Simulation summary

Task: estimate the DFT (r2SCAN) result for In2GeS (Pmm2).
Answer: energy relative to the ordered I-42d structure 21.08 meV atom⁻¹

Q: What does HSE03 give for LiAg2 (Fd-3m)?
A: The density of states within about 0.2 eV of the Fermi energy is 0.287 states/eV per atom.

Q: What does AM05 give for K4InBrCl4 (Cm)?
A: The hole eff. mass (directional harmonic avg.) is 0.954 m₀.

Task: estimate the hybrid DFT (HSE06) result for Y6WS12 (R-3) ((0001) plane strained biaxially by -2.4%).
Answer: mean atomic volume 22.6 Å³/atom

Q: What does rVV10 give for C8H6O4 (P-1)?
A: The mean atomic volume is 9.3 Å³/atom.
As measured, it has a volume of 9.85 Å³/atom (298 K, diffraction).

Task: estimate the rMS-RPBEl result for ZnAuSb (P6_3mc) (biaxially strained by +3% in the (0001) plane, cell otherwise fixed).
Answer: density of states within about 0.2 eV of the Fermi energy 0.312 states/eV per atom

Task: estimate the DFT (r2SCAN) result for Ca2Ga2O5 (Ima2) (under uniaxial strain of -2.4% in the [010] direction).
Answer: d_max from Ga to its first coordination shell 2.124 angstrom and average strain perpendicular to the loading direction 0.798 %

Task: estimate the DFT-PBEsol result for AgCdHgBSe4 (I-4) (+3% uniaxial strain along [100]).
Answer: strain-induced change in total energy 2.350 meV atom⁻¹ and tension-positive uniaxial stress 1.116 GPa

Q: What does DFT-PBEsol give for Cr5Ge3C (P6_3/mcm)?
A: The a-axis length is 7.005 angstrom, the c lattice constant is 4.907 angstrom, the crystal density is 7.802 g/cm^3, the mean nearest-neighbor separation is 2.247 angstrom, the shortest center-to-vertex distance in the C coordination polyhedron is 1.985 angstrom and the d_max from C to its first coordination shell is 1.985 angstrom.

Task: estimate the DFT (r2SCAN) result for PtCoGeSi (P4mm).
Answer: bulk elastic modulus 178 GPa

Task: estimate the DFT (r2SCAN) result for MgZnGa (I4mm) (remark: doubtful).
Answer: Fermi velocity averaged over the Fermi surface 11.84 10⁵ m/s

Task: estimate the DFT (r2SCAN) result for iron monoaluminide (FeAl) (Pnma).
Answer: calculated band-gap energy 0.00 eV
In the lab, FeAl (Pm-3m) shows a band gap of 0 eV (metallic, no gap).